crystal  space group  system  observed  method  remark  result
Heusler FeCo₂Ga  -  +0.8% biaxial strain in the (001) plane  unstrained FeCo2Ga (Fm-3m): band gap 0 eV (metallic, no gap)  PBEsol+DMFT  -  calculated Eg 0.00 eV
Co₄Al₃Ga  P4/mmm, #123  at 10 GPa  -  DFT (r2SCAN)  -  average DOS within approximately ±0.2 eV of the Fermi level 0.394 states/eV per atom
In3GaP4  Amm2  +0.75% biaxial strain in the (001) plane  In0.75Ga0.25P (P63mc): band gap 1.6 eV (nanostructure, 10 K, photoluminescence assigned to band-to-band emission)  HSE06@PBE  -  calculated Eg 1.23 eV
AgCuHgSiSe₄  I4̄, #82  -  -  r2SCAN+rVV10  -  absorption edge at α = 10 μm⁻¹ 1.498 eV; reflectivity R(λ = 589 nm) 27.51 %; index of refraction n for 589 nm light 2.896; extinction coefficient k at 589 nm 0.895; index of refraction n for 193 nm light 2.071; extinction coefficient k at 193 nm 1.632
AlBN2  P-4m2  -3% biaxial strain in the (110) plane  -  DFT (PBEsol)  -  relative change in the (110) interplanar spacing 2.508 %
Li2CdSiS2Se2  Cc  +1.5% biaxial strain in the (001) plane  -  DFT (r2SCAN)  -  longest Li bond length in the first coordination shell 2.584 Å; relative change in the (001) interplanar spacing -0.898 %
ScMoN₂  Pmm2, #25  -  -  PET-MAD-S 1.6 (machine-learned potential)  -  Voigt–Reuss–Hill shear modulus 166.0 GPa; Young's modulus (Voigt–Reuss–Hill average) 404.4 GPa; ν (Hill average) 0.218; longitudinal sound speed in the polycrystalline material 8.348 km/s; polycrystalline transverse sound velocity 5.011 km/s; ΘD (elastic) 751.0 K
TaSn2Pt2Se10  P-3m1  +0.8% uniaxial strain along [1-100]  -  HSE06+D3(BJ)  -  average volume per atom 21.8 Å^3/atom
Ca₃Al₃Sn₂SbO₁₄  P321, #150  -  -  r2SCAN0  -  calculated direct gap Eg,dir 5.563 eV
Be₂Sn₂P₃Sb  C2, #5  -  -  r2SCAN+SOC  -  me* 0.34 mₑ
Ca₂Au₂Ga₃Al  Cm, #8  +2.4% uniaxial strain along [100]  -  DFT (r2SCAN)  -  average volume per atom 19.9 Å^3/atom
Nb₆Sn₂As  P6̄2m, #189  on the lattice of Hf6Sn2As  -  HSEsol  -  average DOS within approximately ±0.2 eV of the Fermi level 0.663 states/eV per atom
CuGeF₄  C2/c, #15  at 6 GPa  -  r2SCAN0  -  net spin moment 0.17 Bohr magnetons per atom
MgZn2HgSe4  I-4  -  -  PET-MAD-S 1.6+D3(BJ) (machine-learned potential)  -  lowest zone-center optical phonon frequency (negative if imaginary) 41.63 cm⁻¹
BaSrCu₂S₂F₂  P4mm, #99  -  -  DFT (PBEsol)  -  Voigt–Reuss–Hill shear modulus 34.72 GPa; Young's modulus (Voigt–Reuss–Hill average) 89.82 GPa; stiffness matrix element C11 131.7 GPa; stiffness matrix element C12 34.67 GPa; stiffness matrix element C13 54.28 GPa
CsY₂TlTe₄  P6̄m2, #187  -  -  hybrid DFT (HSE06)  -  calculated direct gap Eg,dir 2.571 eV
CuCl₂  P2₁/c, #14  -  -  rVV10  -  bulk modulus 25 GPa
Ti₄GaSiC₂  P6̄m2, #187  -  -  PET-OMat-S (machine-learned potential)  -  formation energy from the elements -0.80 eV per atom
Ge3Sn2SeTe4  Imm2  +3% biaxial strain in the (001) plane  -  hybrid DFT (HSE06)  -  average volume per atom 29.8 Å^3/atom
InGeTe3  R-3  -1.5% biaxial strain in the (0001) plane  -  HSE06+D3  -  calculated Eg 1.19 eV
MoWCu₂Rh₂  Imm2, #44  -  -  DFT (PBEsol)  without LO-TO splitting  ω_max(Γ) 409 cm⁻¹
Ce₂CoNiN  P4/mmm, #123  -  -  MACE-MPA-0 (machine-learned potential)  -  formation energy from the elements -0.59 eV per atom
Pb3Hg2S5  C2/m  -  -  DFT (r2SCAN)  -  formation energy from the elements -0.42 eV per atom
Ca₃Tl₄Al₂  C2/m, #12  -  -  MS-PBEl  -  formation energy from the elements -0.30 eV per atom